DFT results

formula & symmetry & functional & longitudinal speed of sound [km/s] & transverse speed of sound [km/s] & Debye temperature [K] & observed \\
\hline
FeTe2O5Br & P21/c & r²SCAN+rVV10 & 3.52 & 1.90 & 237 & - \\
α-titanium carbosilicide & - & BEEF-vdW & 9.12 & 5.60 & 803 & longitudinal speed of sound 9.19 km/s (at room temperature, by resonant ultrasound spectroscopy, on a polycrystal), transverse speed of sound 5.613 km/s (polycrystal, ultrasonic pulse-echo), Debye temperature 700 K \\